DFT results

Compound  Space group  Case  Functional  Remark  Result  experiment
discandium carbide  P$\bar{3}$m1, trigonal  at 8 GPa  GGA-PBEsol  -  density of states N(E) averaged over approximately E$_{F}$ ± 0.2 eV 0.847 states/eV per atom; mean Fermi velocity ⟨v$_{F}$⟩ 2.049 10⁵ m/s  -
RhPt$_{5}$Cu$_{4}$  P4/mmm, tetragonal  -  HSE  -  V/N 13.8 Å^3/atom  -
LaPt$_{5}$  R3m, rhombohedral  -  PET-OMat-S (machine-learned potential)  -  V/N 18.5 Å^3/atom  LaPt5 (P6/mmm): volume 18.42 Å³/atom (diffraction)
K2Ga2IBr5  P1  -  GGA-PBEsol  doubtful  electron band mass 0.40 m0  -
titania(B)  C2/m, monoclinic  +1% [100] uniaxial strain  r²SCAN  doubtful  reciprocal of the direction-averaged inverse hole effective mass 3.902 m0  unstrained TiO2 (anatase, I41/amd): hole mass 0.8 m_e
Sn5Pb4Si3  P3m1  at 0.5 GPa  r²SCAN  -  density of states N(E) averaged over approximately E$_{F}$ ± 0.4 eV 0.192 states/eV per atom  -
Mg$_{2}$HfZrN$_{4}$  P2/m, monoclinic  -  rev-vdW-DF2  -  V/N 11.5 Å^3/atom  -
B1 neptunium monosulfide  -  +2.4% biaxial (001) strain at constant perpendicular cell length  HSE  doubtful: the cells may be in different spin or electronic states, so their differences needn't come from the stated change  density of states N(E) averaged over approximately E$_{F}$ ± 0.2 eV 0.449 states/eV per atom; spin polarization ratio near the Fermi energy 15.15 %; largest local magnetic moment (spin contribution) 3.672 μB; E$_{strained}$ − E$_{unstrained}$ -189.6 meV/atom; mean in-plane stress σ$_{∥}$ (positive = tensile) 0.567 GPa  unstrained NpS (Fm-3m): ordered moment 0.9 μB (for Np)